Calculated properties

At the r2SCAN+rVV10 level, Bi2Nb2O (space group I4/mmm) shows a bulk elastic modulus of 61 GPa. According to r2SCAN+rVV10, SiS2 (silicon disulfide) (space group P42/nmc) has a magnetic moment of 0.0 Bohr magnetons per atom. At the r2SCAN meta-GGA level, the (010) surface of Ce2Ta2C3 (space group Cmmm) shows a γ_surf of 1.4 J/m2. According to r2SCAN+rVV10, Li2PdBr4 (lithium tetrabromopalladate(II)) (space group Cmce) has a rigidity modulus of 16 GPa and a modulus of elasticity of 38 GPa. At the r2SCAN meta-GGA level, IrNbSi2 (space group Pbam) (elements: metals) shows a minimum site-exchange energy of two unlike atoms of 1.94 eV. At the r2SCAN meta-GGA level, Pa3LuN4 (space group Cmmm) shows a theoretical density of 13.14 g/cm3, an E_hull (compound itself excluded from the hull) of 42 meV/atom, a cohesion energy of 7.14 eV per atom and a Fermi-level density of states of 0.54 per eV per atom. According to r2SCAN meta-GGA, Zr2Hf3Mg2O12 (space group P-1) has a formation energy per atom of -3.6 eV per atom. At the DFT-LDA level, the (112) MoWB2 surface (space group I41md) shows a γ_surf of 3.0 J/m2. At the r2SCAN meta-GGA level, SnMoTa (space group P4/nmm) shows a theoretical density of 11.71 g/cm3, a cohesion energy of 5.49 eV per atom and a Fermi-level density of states of 0.554 per eV per atom. Experiment gives SrGeO3 (Pm-3m) a smallest direct gap of 3.5 eV (cubic perovskite) and a band gap of 2.7 eV (cubic perovskite). At the HSE06 hybrid DFT level, SrGeO3 (space group Pm-3m) shows a calculated lowest direct bandgap of 2.73 eV and a calculated E_gap with SO coupling of 2.01 eV. At the vdW-DF-cx level, GaSiSe (space group R-3m) shows an average volume per atom of 23 Å3/atom. At the r2SCAN+U level, V3Mg2BiO12 (space group C2/c) shows a formation energy per atom of -2.3 eV per atom. According to r2SCAN meta-GGA, the (111) Ru2ZrMg surface (space group Fm-3m) has a γ_surf of 2.1 J/m2. According to r2SCAN+rVV10, Ag2CdO4C (space group Pmma) has a magnetic moment of 0.0 Bohr magnetons per atom. According to r2SCAN meta-GGA, Be2CO4 (space group R-3) has an average volume per atom of 7 Å3/atom. According to r2SCAN+rVV10, KBeAs (space group P4/nmm) has a calculated band-gap energy of 1.4 eV. At the HSEsol level, MgYLaO4 (space group I4mm) shows a calculated band-gap energy of 4.5 eV. At the HSE06 hybrid DFT level, CuPN2 (space group I-42d) shows a calculated lowest direct bandgap of 3.72 eV, a theoretical density of 5.30 g/cm3 and an E_hull (compound itself excluded from the hull) of -13 meV/atom. At the r2SCAN meta-GGA level, the (0001) surface of Hf5Sn3 (space group P63/mcm) shows a work function φ of 3.4 eV. According to HSE06 hybrid DFT, ZnTaNbO6 (space group Cm) has a calculated band-gap energy of 4.1 eV. At the r2SCAN meta-GGA level, VSn2La12KO24 (space group R3) shows an average volume per atom of 17 Å3/atom. According to r2SCAN, at 300 K with vibrations, ScWMo2 (space group P4/nmm) has a mean atomic volume at T = 300 K (r²SCAN, lattice vibrations included) of 17.67 Å3/atom. At the HSE06 hybrid DFT level, HfLa6BaRb8O16 (space group C2/m) shows a calculated band-gap energy of 4.4 eV. At the HSE06 hybrid DFT level, HfTl4S4 (space group P-1) shows a calculated lowest direct bandgap of 2.14 eV. According to r2SCAN meta-GGA, AlBaSiO4F (space group P21/c) has an average volume per atom of 15 Å3/atom. At the r2SCAN+U level, copper metaborate CuB2O4 (remark: the magnetic order is undecided) shows a magnetic moment of 0.1 Bohr magnetons per atom. At the r2SCAN meta-GGA level, Ru2FeTa4 (space group I4/mmm) shows a rigidity modulus of 91 GPa and a modulus of elasticity of 239 GPa. At the GW (G₀W₀@HSE06) level, AuGaO2 (space group R-3m) (start: HSE06) shows a calculated band-gap energy of 1.4 eV. According to r2SCAN meta-GGA, Hg2Sc3N2 (space group R-3m) has a theoretical density of 8.44 g/cm3, an E_hull (compound itself excluded from the hull) of 20 meV/atom, a cohesion energy of 4.60 eV per atom and a Fermi-level density of states of 0.33 per eV per atom. At the r2SCAN+rVV10 level, ZrCrSc2Ge4Se12 (space group C2) (remark: the magnetic order is undecided) shows a magnetic moment of 0.0 Bohr magnetons per atom. At the r2SCAN, against HSE06's band edges level, interstitial H in Be3SeS2 (space group Cc) shows a depth of the donor charge transition level from the CBM of 1.76 eV, an energy of the defect's acceptor level (E_VBM = 0) of 2.02 eV, an ionization energy of the deepest defect level, measured from the nearer band edge of 1.76 eV and a formation energy of interstitial H⁺ with the Fermi level at the valence band maximum of 0.76 eV. When MgTe (P63mc) is measured, the volume is 32.42 Å³/atom (diffraction). According to r2SCAN meta-GGA, MgTe (magnesium telluride) (space group Pm-3n) has an average volume per atom of 42 Å3/atom.